Simulation summary

[hybrid DFT (HSE06)] BiLaNi in No. 216, (110)-oriented surface, 7.0 Å thin film (remark: doubtful: it includes the strain energy of another functional's geometry): surface energy σ = 1.0 J/m²
[DFT (PBEsol)] CoFe in P4mm, neutral Co-on-Fe antisite (site 2 of 4), 32-atom cell: mean outward displacement of first-shell atoms from the defect site = 0.009 angstrom, largest atomic shift in the host crystal = 0.026 angstrom
[DFT (r2SCAN)] Ir5Ru4V4 in No. 87, (101)-oriented surface, 10.5 Å thin film: average distance from each atom to its closest neighbor = 2.493 angstrom, slab thickness d between the centres of the outermost atoms = 9.731 angstrom, minimum atomic pair distance r_min = 2.225 angstrom
[DFT (r2SCAN)] MnCoGe in P63/mmc: density of electronic states g(E) within roughly 0.4 eV on either side of the Fermi level = 0.536 states/eV per atom, spin polarisation near the Fermi level = -13.27 %, highest spin magnetic moment among all atomic sites = 3.413 μ_B; vs measured: ordered moment 2.4 μB (hexagonal Ni2In-type, for Mn, NMR)
[DFT (PBEsol)] BiNa2Rb in No. 59: mean atomic volume = 38 A^3/atom
[N12] ZrTa2 in Fd-3m: density of electronic states g(E) within roughly 0.4 eV on either side of the Fermi level = 1.863 states/eV per atom
[DFT (PBEsol)] Mg2MnPd3 in No. 164, Pd_Mn^× defect, periodic cell with 36 atoms (remark: not the ground state): mean outward displacement of first-shell atoms from the defect site = 0.082 angstrom, largest atomic shift in the host crystal = 0.086 angstrom
[r2SCAN-L] Cr in No. 223, Ti_Cr defect (14-fold site), 1 of 32 replaced: energy of substitution = 0.3 eV
[r2SCAN+D3(BJ)-ATM] AgAuCl4, V_Cl^× defect (2-fold site) in a sheet, periodic cell with 36 atoms: cell spin magnetic moment = 1 μ_B, highest spin magnetic moment among all atomic sites = 0.367 μ_B
[vdW-DF-C09] CoGeIrTi in No. 119, Ti_Ge^× defect, periodic cell with 32 atoms (remark: doubtful: the moment doesn't fit the electron count, so bands are partly filled on this k-mesh): cell spin magnetic moment = 0.813 μ_B, highest spin magnetic moment among all atomic sites = 0.235 μ_B
[PET-OMat-S (machine-learned potential)] Al2CuIr in No. 225, Cu_Al^× defect, 32-atom host supercell, chemical potentials taken from the elemental phases: energy of formation = 0.9 eV
[HISS] CdCl4K2 in No. 12, (100)-oriented surface, 11.5 Å thin film: computed smallest valence-to-conduction band gap at the same k-point = 5.963 eV